Formula	Symmetry	Functional	Remark	Result	expt.
CsK3Te	Pm-3m, #221	r2SCAN+rVV10	-	average volume per atom 66 A^3/atom	-
LiHfIrSn	F-43m	r²SCAN	-	formation enthalpy -0.4 eV per atom	-
zinc molybdate (ZnMoO4)	I41/a, #88	r²SCAN	-	formation enthalpy -1.9 eV per atom	ZnMoO4 (P-1): formation enthalpy = -1139.7 kJ/mol
L12 yttrium trialuminide	Pm-3m, #221	r²SCAN	-	formation enthalpy -0.4 eV per atom	YAl3 (P63/mmc): formation enthalpy = -186 kJ/mol (give or take 0.019, at 298 K, by high-temperature Calvet calorimetry)
Co2Si-type diiron phosphide	-	r²SCAN	-	ΔE = E(FM) − E(lowest order, noncollinear included) 0.0 meV per magnetic atom	-
Li5Pt2H12	R-3m, #166	r²SCAN	-	average volume per atom 9 A^3/atom	-
Ca2CrMoO6	P21/c	r²SCAN	-	crystal density 4.80 g cm⁻³; atomization energy per atom 5.79 eV per atom; electronic density of states at the Fermi level N(E_F) 0.27 per eV per atom	-
PbBrCl	P-62m	G₀W₀@r2SCAN (with r2SCAN's spin-orbit coupling added)	-	calculated direct bandgap E_g,dir (G0W0 with SOC) 3.60 eV; calculated direct QP gap minus fundamental QP gap (G_0W_0, SOC included) 0.00 eV	-
ThIrCl	P4/nmm, #129	r2SCAN+rVV10	-	formation enthalpy -1.5 eV per atom	-
KNi2TeSe	I4mm, #107	r²SCAN	the magnetic order is undecided	magnetization M 0.4 μB per atom	-
Pa2VN3	Immm	r²SCAN	-	formation enthalpy -1.6 eV per atom	-
GeVCl4	I212121, #24	r2SCAN+U	-	average volume per atom 26 A^3/atom	-